crystal  space group  system  theory  result  measured
Heusler Co2MnSb  Fm-3m  -  PBEsol  maximum site-projected spin moment 3.410 μ_B; VRH Poisson's ratio 0.315; vL (polycrystal) 5.465 km s⁻¹; S-wave velocity of the polycrystalline material 2.843 km s⁻¹; θD^el 402.4 K  -
orthorhombic InGa2AuSb4  No. 25  -  PET-OMat-S (machine-learned potential)  incompressibility 43 GPa  -
Fe3NiB4  Imm2  +2.4% biaxial strain in the (010) plane  SevenNet-l3i5 (machine-learned potential)  mean atomic volume 8.2 Å³/atom  -
Pb2HfSnO6  P4mm  +1% biaxial strain in the (001) plane  SCAN  computed direct band gap 2.882 eV  -
monoclinic SnSi5C6  No. 8  uniaxially strained by +0.75% along [001]  GFN1-xTB (tight binding)  directionally averaged hole effective mass (harmonic mean) 1.280 mₑ; strain energy per atom 0.823 meV atom⁻¹; applied uniaxial stress (σ > 0 for tension) 3.013 GPa  -
trigonal ordered Si0.5Ge0.25Sn0.25  No. 156  biaxial ε∥ = +2%, (0001) plane  r²SCAN  strain energy per atom 9.787 meV atom⁻¹; mean in-plane normal stress in the tension-positive convention 3.178 GPa  -
orthorhombic In2O3 (indium(III) oxide)  No. 60  -  PBE  mean atomic volume 12.9 Å³/atom  In2O3 (R-3c): volume 12.61 Å³/atom (diffraction)
rhombohedral Li4Ru3NiO8  No. 166  -  WC  DOS within ~0.4 eV of EF 0.452 states/eV per atom; spin polarization near the Fermi level -50.59 %; maximum site-projected spin moment 1.578 μ_B  -